## PbVO2(SeO3)F in Pbca, on the r2SCAN structure
LC-ωPBE results
calculated least direct gap: 9.30 eV

## wurtzite-derived Zn<sub>2</sub>PN<sub>3</sub>
rev-vdW-DF2 results
formation energy: -0.5 eV per atom

## Ni2B in I4/mcm
r²SCAN-L results
volume: 9 Å³ per atom
measured: volume 8.82 Å³/atom (diffraction)

## USi3 in Pm-3m
r²SCANh results
spin moment of U: 1.41 μB

## Nb5Si3 in I4/mcm
MS2 results
volume: 16 Å³ per atom
measured: volume 15.91 Å³/atom (diffraction)

## chalcopyrite cadmium tin diarsenide
HSE results
formation energy: -0.2 eV per atom
measured: formation enthalpy -60.7 kJ/mol

## cubic yttrium sesquioxide
LAK results
elastic constant C33: 219 GPa
elastic constant C44: 74.3 GPa
elastic constant C66: 74.3 GPa
measured: C44 67 GPa (cubic, single crystal, 298 K)

## tarapacaite (dipotassium chromate)
HSE results
electronic permittivity: 2.54